First-principles data

Within PBE, Fe2Ni (I4/mmm, no. 139) (input structure in space group I4/mmm) is found to have a calculated energy gap of 0.00 eV.
Within LDA, Cd2ZnTe3 (I-4m2, no. 119) (ε_[001] = -3%, uniaxial) is found to have a lowest zone-center optical phonon frequency (negative if imaginary) of 31.00 1/cm.
Within GFN1-xTB (tight binding), Ga5AlN6 (R3) (+1% uniaxial strain along [0001]) is found to have a volume per atom of 12.9 Å^3/atom.
ordered AlTe0.5Se0.25S0.25 (P3m1, no. 156) (ε_biax = +0.8% in the (0001) plane) was studied in PBE+D3(BJ), where its strain energy equals 0.982 meV/atom and its average in-plane stress (σxx + σyy)/2 (tensile > 0) equals 0.761 GPa.
Within PBE, TaAlN2 (P-3m1, no. 164) is found to have a lowest zone-center optical phonon frequency (negative if imaginary) of 191.9 1/cm.
Li2SrGeS4 (I-42m, no. 121) (ε_biax = -0.8% in the (001) plane) was studied in LDA, where its volume per atom equals 19.6 Å^3/atom. Experiment gives unstrained Li2SrGeS4 (I-42m) a volume of 20.73 Å³/atom (293 K, diffraction).
Within PBEsol, HfSiC2 (R3m, no. 160) (remark: doubtful) is found to have a hole effective mass mh* harmonically averaged over directions of 1.834 m_0.
Within PBE+D3(BJ), AuCuO4 (Amm2, no. 38) (at a pressure of 4 GPa) (remark: doubtful) is found to have a lattice constant a of 4.404 Å, a b of 2.992 Å, a ⟨dNN⟩ of 1.977 Å, a d_min(Au–first shell) of 2.026 Å, a longest Au–X distance (X = first-shell neighbor) of 2.028 Å and a ΔV/V0 of -5.209 %.
Sc2Ni2Sn (P4/mbm) (+1.5% uniaxial strain along [001]) was studied in PBE, where its average DOS within approximately ±0.2 eV of the Fermi level equals 0.726 states/eV per atom, its strain energy equals 0.965 meV/atom and its uniaxial normal stress (compression negative) equals 1.153 GPa.
Within MACE-MPA-0 (machine-learned potential), ScBi2AlO6 (R3, no. 146) is found to have a GH of 27.79 GPa, a Hill-averaged Young's modulus of 68.46 GPa, a c11 of 179.9 GPa, a c12 of 70.95 GPa, a c13 of 32.52 GPa and a c33 of 16.46 GPa.
ordered W0.75Mo0.25S2 (P-6m2, no. 187) was studied in r²SCAN (remark: doubtful: it includes the strain energy of another functional's geometry), where its E_f equals -0.95 eV atom⁻¹.
Hg2BiBr (P3m1, no. 156) was studied in PBE, where its average DOS within approximately ±0.2 eV of the Fermi level equals 0.409 states/eV per atom and its mean carrier speed at the Fermi energy equals 6.063 10⁵ m/s.
MoVTi2Se8 (P2/m, no. 10) was studied in rev-vdW-DF2, where its volume per atom equals 20.6 Å^3/atom.
Ba4PbHf5O15 (P4/mmm) was studied in rSCAN, where its calculated minimum direct energy gap equals 3.881 eV.
Within PET-MAD-S 1.6 (machine-learned potential), Al4NPAs2 (R3m, no. 160) is found to have a volume per atom of 18.9 Å^3/atom.
ordered W0.5Mo0.5Si2 (P4/mmm, no. 123) (ε_[110] = +2%, uniaxial) was studied in PBE, where its average DOS within approximately ±0.2 eV of the Fermi level equals 0.091 states/eV per atom, its strain energy equals 7.100 meV/atom and its uniaxial normal stress (compression negative) equals 8.151 GPa.